Calculations on NaBO2 (Cmc2_1, orthorhombic) with GGA-PBEsol yield a volume per atom of 13 A^3/atom. In the lab, NaBO2 (R-3c) shows a volume of 11.08 Å³/atom (diffraction).
With PET-OMAD-S+D3(BJ) (machine-learned potential), we obtain for ordered ZnSe0.8Te0.2 (I-4m2, tetragonal) (+2% biaxial strain in the (100) plane) a volume per atom of 23 A^3/atom.